1. ZrNbGa4 in P6/mmm: rev-vdW-DF2 electronic density of states near the Fermi level (within about 0.2 eV) 0.914 states/eV per atom
2. Cd$_4$S$_3$Te in Pm: PET-OMat-S (machine-learned potential) (remark: without LO-TO splitting) highest optical phonon frequency at Γ 267 cm-1
3. zircon-type ZrSiO$_4$: DFT (PBEsol) volume per atom 10.9 Å³/atom; vs experimental value: volume = 10.94 Å³/atom (diffraction)
4. PdO$_2$F$_5$ in P1, -2.4% uniaxial strain along [001]: rev-vdW-DF2 electronic density of states near the Fermi level (within about 0.2 eV) 0.680 states/eV per atom, E$_{strain}$ 0.509 meV atom⁻¹, uniaxial normal stress (compression negative) -0.638 GPa
5. TiAl3-type TaPd$_3$, +2.4% uniaxial strain along [100]: SevenNet-l3i5 (machine-learned potential) E$_{strain}$ 2.971 meV atom⁻¹, uniaxial normal stress (compression negative) 2.605 GPa
6. Nb$_2$Ru$_7$ in C2/m: DFT (PBEsol) (remark: doubtful: it relaxed to a cell whose proportions differ from the given one's by over 8%) volume per atom 14.6 Å³/atom
7. K$_4$TlInCl$_6$ in C2/m, +1.5% biaxial strain in the (010) plane: DFT (PBEsol) calculated band gap 3.29 eV
8. SrTiH$_4$ in R$\bar{3}$m, at 2 GPa: r2SCAN+SOC calculated band gap 0.00 eV